Calculated properties

Formula, Symmetry, Case, expt., Theory, Bulk modulus [GPa]
CuAu₂NbS₄, P4̄2m, -, -, DFT-r2SCAN, 40
TbS, Fm-3m, -, -, DFT-r2SCAN, 104
KTmPb₂, P4/mmm, without spin polarization, -, DFT-r2SCAN, 33
2H-LiNbSe₂, -, -, -, DFT-r2SCAN, 69
As₄SeS₄, C2/c, -, -, r2SCAN+rVV10, 15
RbTlTeO₃, P2₁/c, -, -, r2SCAN+rVV10, 23
antiperovskite Ba₃SnO, -, -, -, DFT-r2SCAN, 41
RbAsSe₂, Cc, -, -, r2SCAN+rVV10, 15
NaLi₂TaS₄, I4̄2m, -, -, DFT-r2SCAN, 28
scandium fluoride (ScF₃), P3̄c1, -, "ScF3 (Pm-3m): bulk modulus = 61 GPa (290 K, neutron powder diffraction)", DFT-r2SCAN, 160
ZrCuSiAs-type LaZnAsO, -, -, -, DFT-r2SCAN, 75
Cs2S2, Pbam, -, -, r2SCAN+rVV10, 18